Simulation summary

rhombohedral Li$_{2}$TaNbO$_{6}$ (space group #148) (under biaxial strain of -1% in the (0001) plane) was studied in PBEsol, where its volume equals 10.4 A^3/atom.

Al3P2As (space group P3m1) was studied in GW (G0W0@LDA), where its calculated VBM–CBM gap equals 1.84 eV.

rhombohedral YScO$_{3}$ (space group #167) (at the lattice parameters of YLuO$_{3}$) was studied in PBEsol, where its CBM effective mass equals 0.59 mₑ.

Within LAK, LaAgV2O6 (space group P4/mmm, #123) (at 8 GPa) is found to have a calculated VBM–CBM gap of 0.00 eV.

Within PBE, orthorhombic PtPb$_{4}$ (space group #68) is found to have a density of states within about 0.2 eV of the Fermi energy of 0.481 states/eV per atom.

Within PBEsol, rhombohedral Be$_{3}$Cd$_{2}$Zn$_{2}$S$_{7}$ (space group #160) (at the lattice parameters of Be$_{3}$Cd$_{2}$Zn$_{2}$Se$_{7}$) is found to have a mean nearest-neighbour (NN) spacing of 2.311 Å and a mean distance between the S site and its first-shell neighbors of 2.380 Å.

As measured, PtS2 (P-3m1) has a formation enthalpy of -26.4 kcal/mol (298 K). trigonal PtS$_{2}$ (space group #164) was studied in PET-OMAD-S (machine-learned potential) (remark: doubtful: it includes the strain energy of another functional's geometry), where its formation energy equals -0.43 eV atom⁻¹.

stannite Cu$_{2}$ZnSnSe$_{4}$ (under biaxial strain of +1.6% in the (001) plane) was studied in LDA, where its elastic strain energy equals 2.511 meV/atom and its half-trace of the in-plane stress tensor (compression negative) equals 1.161 GPa.

Ca5Ge3H (space group I4/mcm) was studied in PET-OMAD-S (machine-learned potential), where its volume equals 23.2 A^3/atom.

Within PBE, monoclinic ordered Hf$_{0.25}$Ti$_{0.75}$Si (space group #6) (under biaxial strain of -1.5% in the (001) plane) is found to have a density of states within about 0.2 eV of the Fermi energy of 0.304 states/eV per atom, an elastic strain energy of 6.189 meV/atom and a half-trace of the in-plane stress tensor (compression negative) of -4.299 GPa.

hexagonal Pd$_{6}$Ge$_{2}$Si (space group #190) was studied in PBEsol (remark: doubtful: it includes the strain energy of another functional's geometry), where its total energy minus that of the P$\bar{6}$2m configuration in which 50% of pairs are unlike equals 35.02 meV/atom.

Within PBEsol, TiAl (space group P-6m2) (+1% biaxial strain in the (0001) plane) is found to have a density of states within about 0.2 eV of the Fermi energy of 1.302 states/eV per atom, an average electron speed at the Fermi level of 2.927 10⁵ m/s and a half-trace of the in-plane stress tensor (compression negative) of 1.926 GPa.

Measurements on YTaO4 (M' monoclinic, P2/c) find a formation enthalpy of -2067 kJ/mol (powder, 298 K, oxide melt solution calorimetry with literature oxide enthalpies). Within BLYP, tetragonal YTaO$_{4}$ (space group #115) (remark: doubtful: it includes the strain energy of another functional's geometry) is found to have a formation energy of -3.21 eV atom⁻¹.

orthorhombic TiAl$_{2}$ (space group #65) (-2.4% uniaxial deformation along [100]) was studied in PBE, where its density of states within about 0.2 eV of the Fermi energy equals 0.425 states/eV per atom, its elastic strain energy equals 4.789 meV/atom and its uniaxial stress (tension positive) equals -3.985 GPa.

Within PBEsol, Al4P3As (space group P-4m2) is found to have a volume of 21.1 A^3/atom.

AlBNAs (space group R3m) (at 1 GPa) was studied in r²SCAN+rVV10, where its lattice parameter a equals 2.978 Å, its c equals 39.35 Å, its crystal density equals 4.178 g/cm^3, its mean nearest-neighbour (NN) spacing equals 1.880 Å, its shortest Al–neighbor distance in the first coordination shell equals 1.826 Å and its distance from aluminum to the furthest atom in its first coordination sphere equals 1.924 Å.

Cd4S3Se (space group P3m1) (-1.5% biaxial strain in the (0001) plane, other dimensions held) was studied in PBE, where its CBM effective mass equals 0.11 mₑ.

In experiments on Se (P3221), the highest zone-centre phonon is 236 cm⁻¹ (chain-structured selenium, powder, Raman spectroscopy). Within r²SCAN+rVV10, trigonal Se (remark: without LO-TO splitting) is found to have an ω$_{max}$(Γ) of 230 cm^-1.

Experimentally, unstrained CsMnF3 (Pm-3m) has an ordered moment of 4.77 μB (for Mn, 10 K, neutron powder diffraction). Within PBEsol, cubic CsMnF$_{3}$ (space group #221) (at the lattice parameters of CsTiF$_{3}$) is found to have a largest local spin magnetic moment μ$_{spin}$ of 4.193 μB.

tetragonal HfZrN$_{2}$F$_{2}$ (space group #115) (+1% uniaxial deformation along [110]) was studied in HSE06@PBE, where its calculated VBM–CBM gap equals 5.06 eV.

orthorhombic TiTaW$_{2}$Co$_{12}$ (space group #38) was studied in EAM (force field), where its volume equals 12.4 A^3/atom.

Within PBE, rhombohedral ordered CoGe$_{0.25}$Si$_{0.75}$ (space group #146) (under biaxial strain of +1.5% in the (0001) plane) is found to have an elastic strain energy of 5.602 meV/atom and a half-trace of the in-plane stress tensor (compression negative) of 5.279 GPa.

monoclinic Ta$_{3}$NbN$_{4}$O$_{4}$ (space group #8) (under biaxial strain of +3% in the (001) plane) was studied in vdW-DF-C09, where its elastic strain energy equals 34.01 meV/atom and its half-trace of the in-plane stress tensor (compression negative) equals 12.95 GPa.

Ti3Mo5N8 (space group Pmm2) (+1.5% uniaxial strain along [001]) was studied in PBE, where its density of states within about 0.4 eV of the Fermi energy equals 0.336 states/eV per atom, its elastic strain energy equals 3.228 meV/atom and its uniaxial stress (tension positive) equals 7.037 GPa.

When AlGa2N3 (alloy, P63mc) is measured, the band gap is 4.09 eV (film, photoluminescence peak). orthorhombic AlGa$_{2}$N$_{3}$ (space group #42) was studied in optB88-vdW, where its calculated E$_{g}$ (direct) equals 1.748 eV.

Within r2SCAN, orthorhombic TiC$_{2}$O$_{6}$ (space group #21) is found to have a hole effective mass (harmonic mean over directions) of 1.977 mₑ.

Within MACE-MPA-0 (machine-learned potential), SnSi4 (space group R3m) (+1.5% biaxial strain in the (0001) plane) is found to have a volume of 23.8 A^3/atom.

LiSbO2 (space group P4mm) was studied in PBE, where its calculated VBM–CBM gap equals 1.37 eV.

Within PBEsol, rhombohedral Si$_{5}$C$_{3}$Ge$_{2}$ (space group #160) (at 2.5 gigapascals) is found to have a density of states within about 0.2 eV of the Fermi energy of 0.206 states/eV per atom.

CuPt-ordered GaP$_{0.5}$As$_{0.5}$ (under biaxial strain of +2% in the (0001) plane) was studied in MACE-MPA-0 (machine-learned potential), where its volume equals 22.8 A^3/atom.

Within PET-OMat-S (machine-learned potential), zinc blende Sn$_{0.5}$Ge$_{0.5}$ (at 4.5 gigapascals) is found to have a volume of 27.7 A^3/atom.

Within PBEsol, SiSn (space group Cm) (+1.5% shear strain between [100] and [010]) is found to have a mean nearest-neighbour (NN) spacing of 2.503 Å, a shortest Sn–neighbor distance in the first coordination shell of 2.531 Å and a distance from tin to the furthest atom in its first coordination sphere of 2.810 Å.